First-principles data

Task: estimate the the study of adsorption in BEEF-vdW (on RPBE's structures) result for the (01-12) surface of Ag8MgAl7O16 (R-3m) (slab: large).
Answer: BEEF-vdW ensemble spread of the O* binding energy 0.15 eV, BEEF-vdW ensemble standard deviation of the OOH adsorption energy 0.34 eV and BEEF-vdW error estimate for the adsorption energy of O relative to that of OOH 0.26 eV

Q: What does DFT (PBEsol) give for trigonal Sr3Ga3Ge2NbO14 (P321, #150)?
A: The enthalpy of formation is -2.40 eV/atom.

Q: What does r2SCAN meta-GGA give for monoclinic ZnB144O23 (Cm, #8) (without spin polarization)?
A: The mass per unit volume is 2.68 g/cc and the cohesive energy (E_coh) is 6.37 eV/atom.

Q: What does r2SCAN meta-GGA give for the (001) surface of Ir3PdSi2 (P-4m2)?
A: The surface energy σ is 2.13 J/m^2.

Task: estimate the r2SCAN meta-GGA result for an orthorhombic NiGa16Sn7O40(021) slab (Pmm2, #25) (without spin polarization) (remark: may be polar).
Answer: surface energy σ 1.05 J/m^2

Task: estimate the an optimally tuned hybrid (PBE-based, with a spin-orbit correction) result for Y2HfS5 (Pnma).
Answer: calculated optimally tuned hybrid-functional separation between the lowest direct gap and the fundamental gap 0.00 eV

Q: What does r2SCAN meta-GGA give for trigonal AgZnAl (P-3m1, #164)?
A: The atomic volume is 15.8 Å3/atom.

Task: estimate the r2SCAN meta-GGA result for monoclinic Cs2Rb2Ge4Nb2O15 (C2, #5).
Answer: atomic volume 17.4 Å3/atom

Task: estimate the r2SCAN+rVV10 result for an orthorhombic LiAlTeSe(110) slab (Pna21, #33).
Answer: surface energy σ 0.53 J/m^2

Task: estimate the r2SCAN, against HSE06's band edges result for the point defect Co_Ni in rhombohedral KNi2AlO6 (R-3, #148).
Answer: donor transition level below the conduction band minimum 2.39 eV, acceptor ionisation energy (EA − EV) 2.56 eV, deepest defect level measured from the nearest band edge 0.93 eV and classical carrier capture barrier ΔEb 5.18 eV

Task: estimate the r2SCAN meta-GGA result for cubic K2Ba2(O2)3 (I213, #199).
Answer: enthalpy of formation -1.67 eV/atom

Task: estimate the r2SCAN meta-GGA result for a triclinic Rb2MgZn2Si2H10(1-10) slab (P-1, #2).
Answer: surface energy σ 0.25 J/m^2

Q: What does r2SCAN meta-GGA give for orthorhombic Tl3LuAlCl15 (C2221, #20)?
A: The atomic volume is 31.2 Å3/atom.

Task: estimate the r2SCAN+rVV10 result for tetragonal ThZrBi (P4/nmm, #129).
Answer: magnetic moment 0.00 μB/atom

Task: estimate the r2SCAN meta-GGA result for rhombohedral Rh15Pt9Sn4 (R-3m, #166).
Answer: atomic volume 15.0 Å3/atom

Task: estimate the HSE06+D3 result for rhombohedral ordered Hg0.5Cd0.5Te0.5S0.5 (R3m, #160).
Answer: calculated minimum direct band gap 0.37 eV, mass per unit volume 6.80 g/cc and ΔE vs. competing phases 82 meV atom⁻¹

Q: What does DD-r2SCANH with spin-orbit coupling give for trigonal yttrium oxyselenide (P-3m1, #164)?
A: The Eg^dir − Eg (DD-r2SCANH) is 0.23 eV.

Task: estimate the r2SCAN+rVV10 result for hexagonal KTi3Sn2Sb3 (P6/mmm, #191).
Answer: atomic volume 25.6 Å3/atom

Q: What does r2SCAN+rVV10 give for the (100) surface of AgBi2Te4 (C2/m)?
A: The vacuum work function is 5.57 eV.

Task: estimate the HSE06+D3 result for rhombohedral Cd2(OH)SCl (R-3m, #166).
Answer: calculated minimum direct band gap 1.91 eV, calculated band gap in the presence of spin-orbit coupling 1.88 eV, mass per unit volume 5.18 g/cc and ΔE vs. competing phases 80 meV atom⁻¹

Task: estimate the r2SCAN+D4 result for monoclinic B2TeO6 (P21/c, #14).
Answer: mass per unit volume 4.25 g/cc and ΔE vs. competing phases 24 meV atom⁻¹

Task: estimate the HSE06 hybrid DFT result for Mg6GeO8 (Fm-3m).
Answer: calculated minimum direct band gap 6.23 eV, mass per unit volume 3.91 g/cc and ΔE vs. competing phases 10 meV atom⁻¹

Task: estimate the band alignment (HSE06, as a correction to r2SCAN+rVV10) result for a hexagonal cadmium hydroxychloride(10-10) slab (P63mc, #186) (against: Si).
Answer: CBO vs Si (HSE06, most stable facet) 0.02 eV, energy barrier for hole transfer from silicon at the most stable face with the HSE06 hybrid functional 2.90 eV and HSE06 limiting injection barrier from Si 0.02 eV

Task: estimate the r2SCAN+rVV10 result for rhombohedral Cs3Pt2 (R-3, #148).
Answer: enthalpy of formation 0.05 eV/atom

Task: estimate the r2SCAN meta-GGA result for rhombohedral RhPt (R-3m, #166).
Answer: calculated band-gap energy 0.00 eV

Task: estimate the r2SCAN meta-GGA result for SrY2Sc2Si2S (P4/mmm).
Answer: calculated band-gap energy 0.00 eV

Task: estimate the HSE06 hybrid DFT result for orthorhombic tin(II) telluride (Pnma, #62).
Answer: calculated minimum direct band gap 0.94 eV and calculated band gap in the presence of spin-orbit coupling 0.37 eV
As measured, SnTe (NaCl type, Fm-3m) has a band gap of 0.3 eV. As measured, SnTe (rock salt, Fm-3m) has a band gap of 0.18 eV.

Task: estimate the r2SCAN meta-GGA result for Li5B6C6 (P-31m).
Answer: enthalpy of formation -0.35 eV/atom

Task: estimate the r2SCAN meta-GGA result for tetragonal BaSc5Ru4 (P4/nmm, #129).
Answer: atomic volume 23.4 Å3/atom

Q: What does r2SCAN meta-GGA give for triclinic Bi11Sc12SbO36 (P1, #1)?
A: The atomic volume is 13.8 Å3/atom.

Task: estimate the r2SCAN+U result for tetragonal Ba2ScMoO6 (I4/mmm, #139).
Answer: maximum local magnetic moment 0.51 μ_B, saturation magnetic polarisation Js 0.00 T and E(lowest non-FM order) − E(FM) -19 meV per magnetic atom

Q: What does HSE06+D3 give for monoclinic BaLaAsO (P21/c, #14)?
A: The magnetic moment is 0.00 μB/atom.